Q: What does r2SCAN meta-GGA give for TaKO₃ (Pm3̄m, cubic) (+2.4% biaxial strain in the (111) plane) (remark: without LO-TO splitting)?
A: The top zone-centre optical mode is 510 cm-1.
In experiments on unstrained TaKO3 (Pm-3m), the highest zone-centre phonon is 546 cm⁻¹ (single crystal, 300 K, hyper-Raman scattering).

Q: What does GGA-PBEsol give for Al₃Co (Pm3̄m, cubic) (-3% uniaxial strain along [111])?
A: The density of states N(E) averaged over approximately EF ± 0.2 eV is 0.368 states/eV per atom and the strain energy per atom is 7.496 meV/atom.

Q: What does PBE+D3(BJ) give for In3GaTe2Se2 (P3m1) (+0.5% biaxial strain in the (0001) plane)?
A: The lattice constant a is 4.130 Å, the unit cell dimension c is 16.68 Å, the density is 5.576 g/cm3, the average nearest-neighbor distance is 2.696 Å, the shortest center-to-vertex distance in the Ga coordination polyhedron is 2.619 Å and the distance from gallium to the furthest atom in its first coordination sphere is 2.699 Å.

Task: estimate the GGA-PBEsol result for Ga₂InScO₆ (R3, rhombohedral) (-0.75% biaxial strain in the (0001) plane).
Answer: strain energy per atom 1.621 meV/atom and mean biaxial stress (tension positive) -2.967 GPa